Crystal, Space group, Case, observed, Theory, Result
InGa2PBi2, I-4m2, -, -, PET-OMat-S (machine-learned potential), elastic constant C44 22.95 GPa; Poisson's ratio (Hill average) 0.316; longitudinal speed of sound in a polycrystal 3.118 km/s; transverse speed of sound in a polycrystal 1.619 km/s; elastic Debye temperature 171.8 K
hexagonal NbAs, P-6m2, -, "NbAs (Weyl semimetal phase, I41md): Debye temperature = 450 K (single crystal, calorimetric, thermal relaxation calorimetry)", PET-OMAD-S (machine-learned potential), elastic constant C44 150.0 GPa; Poisson's ratio (Hill average) 0.260; longitudinal speed of sound in a polycrystal 5.736 km/s; transverse speed of sound in a polycrystal 3.268 km/s; elastic Debye temperature 419.7 K
ZnSiO3 ilmenite, -, -, -, PET-OMAD-S (machine-learned potential), elastic constant C44 29.54 GPa; Poisson's ratio (Hill average) 0.344
GeSi5, I-4m2, -, -, PET-OMAD-S (machine-learned potential), elastic constant C44 60.56 GPa; Poisson's ratio (Hill average) 0.257; Vickers hardness (empirical estimate) 7.357 GPa; longitudinal speed of sound in a polycrystal 7.184 km/s; transverse speed of sound in a polycrystal 4.107 km/s; elastic Debye temperature 497.1 K
rock-salt TiB, -, -, "TiB (Pnma): Debye temperature = 662 K (calorimetric, traces of TiB2, low-temperature specific heat)", optB88-vdW, elastic constant C44 46.23 GPa; Poisson's ratio (Hill average) 0.296; longitudinal speed of sound in a polycrystal 8.213 km/s; transverse speed of sound in a polycrystal 4.417 km/s; elastic Debye temperature 647.4 K
YScAlN3, P3m1, -3% biaxial strain in the (0001) plane, -, DFT-PBEsol, "elastic constant C44 138.4 GPa; energy relative to the unstrained cell 31.30 meV/atom; mean in-plane stress, positive in tension -15.34 GPa; Poisson's ratio (Hill average) 0.249; longitudinal speed of sound in a polycrystal 9.158 km/s; transverse speed of sound in a polycrystal 5.294 km/s"
AlB2-type MgB2, P6/mmm, -, "Poisson's ratio = 0.183 (ceramic, resonant ultrasound spectroscopy), Debye temperature = 920 K (calorimetric, effective value from 300 K specific heat)", PET-OMAD-S (machine-learned potential), elastic constant C44 67.89 GPa; highest zone-centre vibration of the computed cell 775.5 cm⁻¹; Poisson's ratio (Hill average) 0.185; longitudinal speed of sound in a polycrystal 10.84 km/s; transverse speed of sound in a polycrystal 6.740 km/s; elastic Debye temperature 1045 K
tetragonal WVN, P4/nmm, -, -, PET-OMAD-S (machine-learned potential), elastic constant C44 115.4 GPa; Poisson's ratio (Hill average) 0.306; longitudinal speed of sound in a polycrystal 6.171 km/s; transverse speed of sound in a polycrystal 3.263 km/s; elastic Debye temperature 490.3 K